First-principles data

According to r2SCAN, rock-salt BaS (space group Fm$\bar{3}$m) (remark: without LO-TO splitting) has a highest phonon wavenumber at q = 0 (without LO–TO splitting) of 146 cm^-1. As measured, it has a highest zone-centre phonon of 150 cm⁻¹ (infrared reflection TO mode).
At the MACE-MPA-0 (machine-learned potential) level, Pb2ZrSnO6 (space group P4/mmm) (remark: without LO-TO splitting) shows a highest phonon wavenumber at q = 0 (without LO–TO splitting) of 710 cm^-1.
According to PET-MAD-S 1.6 (machine-learned potential), ZnAuSc (space group P6$_3$/mmc) (remark: without LO-TO splitting) has a highest phonon wavenumber at q = 0 (without LO–TO splitting) of 259 cm^-1.
According to CHGNet 0.3.0 (machine-learned potential), HfZrTiO6 (space group P3m1) (remark: without LO-TO splitting) has a highest phonon wavenumber at q = 0 (without LO–TO splitting) of 625 cm^-1.
At the PBEsol level, AlIn$_2$PSb$_2$ (space group I$\bar{4}$m2) (remark: without LO-TO splitting) shows a highest phonon wavenumber at q = 0 (without LO–TO splitting) of 326 cm^-1.
At the PET-OMat-S (machine-learned potential) level, Al$_3$Cu$_2$Ir (space group P4/mmm) (remark: without LO-TO splitting) shows a highest phonon wavenumber at q = 0 (without LO–TO splitting) of 361 cm^-1.
According to PET-OMat-S (machine-learned potential), MoTa (space group Cmmm) (biaxially strained by +0.75% in the (100) plane) (remark: without LO-TO splitting) has a highest phonon wavenumber at q = 0 (without LO–TO splitting) of 202 cm^-1.
At the AM05 level, CdLaLiSb$_2$ (space group Pmmm) (remark: without LO-TO splitting) shows a highest phonon wavenumber at q = 0 (without LO–TO splitting) of 382 cm^-1.
According to MACE-MPA-0 (machine-learned potential), Mg2HfZrO6 (space group P4/mmm) (remark: without LO-TO splitting) has a highest phonon wavenumber at q = 0 (without LO–TO splitting) of 838 cm^-1.
According to PET-OMat-S (machine-learned potential), V$_3$RuO$_8$ (space group Cmmm) (remark: doubtful: it relaxed to a cell whose proportions differ from the given one's by over 8%; without LO-TO splitting) has a highest phonon wavenumber at q = 0 (without LO–TO splitting) of 768 cm^-1.
According to MACE-MPA-0 (machine-learned potential), GaAs (biaxially strained by -1.5% in the (001) plane) (remark: without LO-TO splitting) has a highest phonon wavenumber at q = 0 (without LO–TO splitting) of 253 cm^-1. Experiment gives unstrained GaAs (F-43m) a highest zone-centre phonon of 269 cm⁻¹ (far-infrared ellipsometry).
According to revPBE+D3(BJ), coloradoite (HgTe) (remark: without LO-TO splitting) has a highest phonon wavenumber at q = 0 (without LO–TO splitting) of 115 cm^-1. As measured, HgTe (zinc blende, F-43m) has a highest zone-centre phonon of 116 cm⁻¹ (film, 1.5 K, resonant Raman scattering).
According to PBE, InAlN2 (space group P3m1) (+1% biaxial strain in the (0001) plane) (remark: without LO-TO splitting) has a highest phonon wavenumber at q = 0 (without LO–TO splitting) of 684 cm^-1.
At the bond-order (force field) level, cubic CdSe (space group F$\bar{4}$3m) (ε$_{biax}$ = +2% in the (001) plane, all other strains zero) (remark: without LO-TO splitting) shows a highest phonon wavenumber at q = 0 (without LO–TO splitting) of 214 cm^-1. In experiments on unstrained CdSe (zincblende, F-43m), the zone-centre TO phonon is 169 cm⁻¹ (300 K).
At the MACE-MPA-0 (machine-learned potential) level, Ba2CoMoO6 (space group P4/mmm) (remark: without LO-TO splitting) shows a highest phonon wavenumber at q = 0 (without LO–TO splitting) of 639 cm^-1.
According to Stillinger-Weber (force field), ZnCdSSe (space group P3m1) (biaxially strained by -1% in the (0001) plane) (remark: without LO-TO splitting) has a highest phonon wavenumber at q = 0 (without LO–TO splitting) of 431 cm^-1.
According to r2SCAN, In5GaAs6 (space group P-4m2) (remark: without LO-TO splitting) has a highest phonon wavenumber at q = 0 (without LO–TO splitting) of 248 cm^-1.
At the r2SCAN+rVV10 level, graphite (C) (space group P63/mmc) (+1% biaxial strain in the (0001) plane, other dimensions held) (remark: without LO-TO splitting) shows a highest phonon wavenumber at q = 0 (without LO–TO splitting) of 1544 cm^-1. In the lab, unstrained C (graphite, P63/mmc) shows a highest zone-centre phonon of 1587 cm⁻¹ (single crystal, E1u mode, infrared-active).
At the rVV10 level, WTaS$_4$ (space group P$\bar{6}$m2) (remark: without LO-TO splitting) shows a highest phonon wavenumber at q = 0 (without LO–TO splitting) of 398 cm^-1.
According to PET-MAD-S 1.6 (machine-learned potential), TaNbP2 (space group Imm2) (-1% biaxial strain in the (010) plane) (remark: without LO-TO splitting) has a highest phonon wavenumber at q = 0 (without LO–TO splitting) of 374 cm^-1.
At the SevenNet-0 (machine-learned potential) level, α-GeTe (space group R3m) (biaxially strained by -1.5% in the (11$\bar{2}$0) plane) (remark: without LO-TO splitting) shows a highest phonon wavenumber at q = 0 (without LO–TO splitting) of 121 cm^-1. Experiment gives unstrained GeTe (rhombohedral, R3m) a highest zone-centre phonon of 122 cm⁻¹ (A1 mode, Raman).
According to r2SCAN, LuSiGeNbO$_8$ (space group I$\bar{4}$m2) (under 8 GPa) (remark: without LO-TO splitting) has a highest phonon wavenumber at q = 0 (without LO–TO splitting) of 1086 cm^-1.
According to PBEsol, Mg$_3$P$_2$ (space group P$\bar{3}$m1) (biaxially strained by +0.5% in the (0001) plane) (remark: without LO-TO splitting) has a highest phonon wavenumber at q = 0 (without LO–TO splitting) of 333 cm^-1.
According to r2SCAN+D4, Cd$_4$S$_3$Se (space group P3m1) (remark: without LO-TO splitting) has a highest phonon wavenumber at q = 0 (without LO–TO splitting) of 298 cm^-1.